Computed values

AsNbS₄, free-standing 2D crystal by HSE06 → calculated band gap Eg 0.00 eV
trigonal MgZn₃O₄ (P3m1, #156) by PBE+D4 → calculated band gap Eg 1.10 eV [expt.: Mg0.25Zn0.75O (alloy, wurtzite, P63mc): band gap = 3.8 eV (film, 300 K, optical absorption)]